Calculated properties

Formula  Space group  Case  Theory  Remark  Calculated largest Eg near the Fermi energy [eV]  Calculated ε(lowest unoccupied) − ε(highest occupied) [eV]  lab value
Cd3S2Se  P3m1  As substituting for Se (site 1 of 2), 1 in 6  DFT (PBE)  -  0.375  0.000  -
W4Se5Te3  Pm, #6  -  HSE06@PBE  -  1.257  1.257  -
Cs2PbO3  Cmcm  neutral O vacancy (3-fold site), 36-atom cell  DFT (PBEsol)  -  1.450  1.450  -
6H-ZnS  -  Cl-on-S substitution (Cl_S) (site 2 of 3), doped with 16.7% chlorine  PBE0  -  1.424  0.000  undoped ZnS (6H, P63mc): band gap 3.84 eV
Cu2GeSe3  Cc, #9  -  hybrid DFT (HSE06)  -  0.403  0.403  band gap 0.81 eV (300 K, optical absorption edge)
ZrGeO4  Pmn21  Ta substituting for Zr, 1 in 4  revPBE  -  1.847  0.000  -
In4Ga3P6As  Cm, #8  Se-on-P substitution (Se_P) (site 5 of 6), 1 out of 12  PBE+D3(BJ)  -  0.735  0.000  -
inverse spinel Cd2SnO4  Imma, #74  -  r2SCAN0  -  2.744  2.744  -
BaSi2  Pnma  P substituting for Si (site 3 of 3), 1 in 16  DFT (PBEsol)  -  0.636  0.000  undoped BaSi2 (Pnma): band gap 1.24 eV (diffuse reflectance)
Hf2CoAuSn2  R3m, #160  Fe-on-Co substitution (Fe_Co), 1 out of 4  DFT (PBEsol)  -  0.744  0.000  -
Ge2SiN4  P21/m  neutral Si-on-Ge antisite (site 2 of 2), 28-atom cell  DFT-LDA  -  2.986  2.986  -
In3GaTe2Se2  P3m1, #156  Sb-on-Se substitution (Sb_Se) (next to 3 Ga), 1 out of 8  r2SCAN+D3(BJ)  doubtful: the moment doesn't fit the electron count, so bands are partly filled on this k-mesh  0.205  0.000  -